Computed values

DFT (LDA) run on SnPtS2Se2 (space group Pm) finished: computed smallest direct gap = 0.646 eV
evGW0@r²SCAN run on Ag2HgSiS4 (space group Pmn21) finished: computed smallest direct gap = 1.686 eV, median energy of the optical transitions = 6.540 eV
CAM-B3LYP run on Pd3ZnO6 (space group Cmmm) (remark: doubtful) finished: computed smallest direct gap = 4.034 eV, median energy of the optical transitions = 7.054 eV
DFT-r2SCAN run on CdZn3O4 (space group P-4m2), (001)-plane biaxial strain: -1.5% finished: computed smallest direct gap = 0.605 eV; vs expt.: CdZn3O4 (alloy, P63mc): band gap 2.46 eV (film, near-band-edge luminescence)